Computed values

According to HSE, BS (R-3m) has a volume of 16 Å³ per atom. According to r²SCAN, the (512̄) VRu₂Ir₂ surface (C2/c, no. 15) has a work function of 4.8 eV. According to r2SCAN+rVV10, CsKPtTe2Se (P-1) (remark: with spin-orbit coupling) has an energy above competing phases of 62 meV/atom. According to r²SCAN, GdAl7Nb8O32 (Pm) has a volume of 12 Å³ per atom. At the r2SCAN+rVV10 level, BiTe (P-3m1) shows a shear modulus of 19 GPa and a Young's modulus of 48 GPa. At the r²SCAN level, the (001) Ca₂NiSi₃ surface (Fddd, no. 70) (NSP calculation) shows a surface energy of 1.3 J/m². At the r2SCAN+rVV10 level, ZnP₂ (Pna2₁, no. 33) shows a volume of 19 Å³ per atom. Measurements on ZnP2 (P41212) find a volume of 19.99 Å³/atom (diffraction). At the r2SCAN+rVV10 level, the (331) VTc₂As surface (Fm3̄m, no. 225) shows a surface energy of 2.4 J/m². According to HSE, Li₃N (Pm3̄n, no. 223) has a calculated least direct gap of 4.29 eV, a density of 1.87 g/cm³ and an energy above competing phases of 186 meV/atom. Experiment gives Li3N (P6/mmm) a density of 1.27 g/cm³. At the r²SCAN level, Ir2Ga2Ge (P-4c2) shows a density of 12.72 g/cm³, a cohesive energy of 5.18 eV/atom and a states at Fermi level of 0.058 per eV per atom. According to r2SCAN+rVV10, BaHfSe₃ (Cmcm, no. 63) has a formation energy of -1.9 eV per atom. According to r²SCAN, the (001) surface of Nb3Cd (P4/nmm) has a surface energy of 0.8 J/m². At the r²SCAN level, NaBiS2 (R-3m) shows a density of 5.13 g/cm³ and an energy above competing phases of -98 meV/atom. According to evGW0 from r2SCAN, CaMg₂As₂ (P3̄m1, no. 164) has a least direct gap by evGW0 of 2.97 eV. At the r²SCAN level, the (0001) Cr₂B₉P₁₃ surface (P3m1, no. 156) (another cut of the same face) shows a surface energy of 1.8 J/m². At the r²SCAN level, GdAl₂₃ZrSi₅O₄₈ (Pm, no. 6) shows a bulk modulus of 190 GPa. At the HSE06 with spin-orbit coupling where it matters, at 300 K level, AlSi₃C₃N (Pmn2₁, no. 31) (carriers: holes) shows a density-of-states mass of the holes in HSE06 of 1.01 mₑ. According to revTPSS, Ti2ZnN (Cmcm) has a calculated band gap of 0.0 eV. At the r²SCAN level, the (110) surface of Hf2ZrN4 (I-42d) shows a surface energy of 2.3 J/m². According to r²SCAN, Ti₃Pt₂C₂ (R3̄m, no. 166) has a formation energy of -0.9 eV per atom. At the r2SCAN+rVV10 level, MgC₂ (P4₂/mnm, no. 136) shows a density of 2.12 g/cm³, an energy above competing phases of 313 meV/atom and a cohesive energy of 5.43 eV/atom. When MgC2 (P42/mnm) is measured, the density is 2.07 g/cm³ (tetragonal). According to GGA-PBEsol, Cu₃₄Ga₁₁Al₆ (R3m, no. 160) has a shear modulus of 71 GPa and a Young's modulus of 183 GPa. According to r2SCAN+rVV10, a (100) slab of TaO(BO₃) (Imma, no. 74) has a surface energy of 0.7 J/m². At the BEEF-vdW, on RPBE's structures level, the (230) surface of Ti3Ge2Si (Pnma) (slab: large) shows an adsorption energy of H by BEEF-vdW of -0.10 eV, an adsorption energy of N by BEEF-vdW of -1.06 eV and an adsorption energy of H less that of N by BEEF-vdW of 0.96 eV.